Simulation summary

formula & space group & system & method & result & experiment \\
\hline
rhombohedral Ti$_2$CN & R$\bar{3}$m, no. 166 & (11$\bar{2}$0)-oriented surface, 6.1 Å thick & DFT (PBE) & mean nearest-neighbor separation 2.011 Å; distance between the top and bottom atomic planes of the slab 4.589 Å; minimum nearest-neighbour distance 1.979 Å & - \\
monoclinic Ga$_5$AlP$_2$As$_4$ & Pm, no. 6 & neutral antisite phosphorus on the arsenic sublattice (site 3 of 4), 24-atom cell, μ$_i$ = μ$_i$(pure element) & DFT (PBEsol) & formation energy E$_f$ -0.20 eV & - \\
tetragonal CoNi & P4/mmm, no. 123 & (110)-oriented surface, 6.9 Å thick & DFT-LDA & magnetic moment per atom 1.14 Bohr magnetons per atom & - \\
orthorhombic WGeSi & Fmm2, no. 42 & (010)-oriented surface, 14.0 Å thick & DFT (PBE) & WF 4.38 eV & - \\
rhombohedral antimony(III) selenide & - & freestanding sheet, 1-layer & r²SCAN+D3(BJ) & IP 5.57 eV & Sb2Se3 (orthorhombic, Pbnm setting, Pnma): ionisation energy = 5.13 eV ((100) face, XPS valence band edge and secondary electron cut-off) \\
monoclinic Pt$_2$Pd$_2$GeSi$_3$ & Pm, no. 6 & platinum-site gold (next to 3 Ge, 4 Pd and 3 Si), 12.5% Au substitution & DFT (r2SCAN) & average DOS within approximately ±0.4 eV of the Fermi level 0.266 states/eV per atom & - \\
ScHf2C3 & P-3m1 & (10-10) surface, 5.7 Å film & SevenNet-0 (machine-learned potential) & surface energy γ 3.49 J m⁻² & - \\
trigonal In$_2$AsSb & P3m1, no. 156 & (11$\bar{2}$0)-oriented surface, 9.1 Å thick & DFT (PBE) & theoretical E$_g$ (direct) 0.870 eV & InAs0.50Sb0.50 (alloy, zinc blende, F-43m): band gap = 0.11 eV (film, 5 K, magneto-infrared transmission) \\